DFT results

r²SCAN run on LiCu2Mn6Te9 (Imm2) finished: largest atomic moment = 4.32 μB, magnetisation = 0.59 T, size of the spin polarisation at Fermi level = 100 %, lead of parallel spins over the best other order = 36 meV per magnetic atom
r²SCAN+U run on nickel(II) antimonate (P4_2/mnm) finished: largest atomic moment = 1.71 μB, magnetisation = 0.00 T, lead of parallel spins over the best other order = -6 meV per magnetic atom [expt.: ordered moment 1.6 μB (for Ni, 1.5 K, neutron powder diffraction)]
r²SCAN run on DyFeB4 (P2/m) (remark: 4f moments left out; the magnetic order is undecided) finished: largest atomic moment = 1.62 μB, magnetisation = 0.10 T, size of the spin polarisation at Fermi level = 1 %, lead of parallel spins over the best other order = 0.0 meV per magnetic atom
r²SCAN run on Mo2MnB2 (P4/mbm) finished: largest atomic moment = 2.75 μB, magnetisation = 0.00 T, size of the spin polarisation at Fermi level = 0.00 %, lead of parallel spins over the best other order = -20 meV per magnetic atom
HSE06 run on YTiRuO6 (C2/m) finished: largest atomic moment = 1.61 μB, magnetisation = 0.00 T, lead of parallel spins over the best other order = -12 meV per magnetic atom
r²SCAN run on Mg2RuIrO6 (R3) finished: largest atomic moment = 1.30 μB, magnetisation = 0.00 T, lead of parallel spins over the best other order = -9 meV per magnetic atom
PBEsol run on copper(II) metavanadate (Pbcn) (remark: the magnetic order is undecided) finished: largest atomic moment = 0.57 μB, magnetisation = 0.13 T, size of the spin polarisation at Fermi level = 100 %, lead of parallel spins over the best other order = 0.0 meV per magnetic atom [expt.: CuV2O6 (triclinic, P-1): ordered moment 0.7 μB (for Cu, 0 K, powder neutron diffraction with NMR extrapolation)]
r²SCANh run on CrB4O6N (F-43m) finished: largest atomic moment = 2.39 μB, magnetisation = 0.00 T, lead of parallel spins over the best other order = -9 meV per magnetic atom
r²SCAN run on VOsSb3 (P-4c2) (remark: the magnetic order is undecided) finished: largest atomic moment = 0.47 μB, magnetisation = 0.00 T, lead of parallel spins over the best other order = -0.9 meV per magnetic atom
r²SCAN run on Fe3Co4 (P4/mmm) finished: largest atomic moment = 3.09 μB, magnetisation = 2.38 T, size of the spin polarisation at Fermi level = 40 %, lead of parallel spins over the best other order = 75 meV per magnetic atom
r²SCAN+U run on triclinic cupric tungstate finished: largest atomic moment = 0.73 μB, magnetisation = 0.00 T, lead of parallel spins over the best other order = -9 meV per magnetic atom [expt.: ordered moment 0.67 μB (for Cu)]
r²SCAN+U run on MnPtO4 (Fdd2) finished: largest atomic moment = 2.64 μB, magnetisation = 0.00 T, lead of parallel spins over the best other order = -1.3 meV per magnetic atom
r²SCAN+U run on MgMn5O7F (R3m) finished: largest atomic moment = 4.22 μB, magnetisation = 0.00 T, lead of parallel spins over the best other order = -33 meV per magnetic atom
r²SCAN+U run on copper(II) tantalate (C2/m) finished: largest atomic moment = 0.75 μB, magnetisation = 0.00 T, lead of parallel spins over the best other order = -11 meV per magnetic atom
r²SCAN run on Co3Ni (Pm-3m) finished: largest atomic moment = 1.99 μB, magnetisation = 1.71 T, size of the spin polarisation at Fermi level = 67 %, lead of parallel spins over the best other order = 172 meV per magnetic atom
r²SCAN run on Sr3DyMn2O8 (Amm2) (remark: 4f moments left out; the magnetic order is undecided) finished: largest atomic moment = 2.97 μB, magnetisation = 0.46 T, size of the spin polarisation at Fermi level = 100 %, lead of parallel spins over the best other order = 2 meV per magnetic atom
r²SCAN run on FeAlN2 (P-4m2) finished: largest atomic moment = 3.26 μB, magnetisation = 0.00 T, lead of parallel spins over the best other order = -678 meV per magnetic atom
r²SCAN run on Mn3Sn2S2 (R-3m) (remark: the magnetic order is undecided) finished: largest atomic moment = 3.43 μB, magnetisation = 0.87 T, size of the spin polarisation at Fermi level = 50 %, lead of parallel spins over the best other order = 2 meV per magnetic atom
r²SCAN+U run on tungsten(V) oxide (Pba2) finished: largest atomic moment = 0.34 μB, magnetisation = 0.00 T, lead of parallel spins over the best other order = -22 meV per magnetic atom
r²SCAN run on CoNi4Be8 (I4/mmm) (remark: the magnetic order is undecided) finished: largest atomic moment = 0.35 μB, magnetisation = 0.09 T, size of the spin polarisation at Fermi level = 2 %, lead of parallel spins over the best other order = 2 meV per magnetic atom
r²SCAN run on Sr2CaSbO6 (P2_1/c) (remark: the magnetic order is undecided) finished: largest atomic moment = 0.20 μB, magnetisation = 0.08 T, size of the spin polarisation at Fermi level = 100 %, lead of parallel spins over the best other order = 5 meV per magnetic atom
r²SCAN run on NiFe2GaTe2 (P6_3/mmc) finished: largest atomic moment = 2.96 μB, magnetisation = 0.00 T, size of the spin polarisation at Fermi level = 0.00 %, lead of parallel spins over the best other order = -47 meV per magnetic atom
r²SCAN run on orthorhombic lithium superoxide finished: largest atomic moment = 0.27 μB, magnetisation = 0.00 T, lead of parallel spins over the best other order = -19 meV per magnetic atom
r²SCAN run on Sc2Mg6N (R-3m) (remark: the magnetic order is undecided) finished: largest atomic moment = 0.15 μB, magnetisation = 0.05 T, size of the spin polarisation at Fermi level = 1 %, lead of parallel spins over the best other order = -1 meV per magnetic atom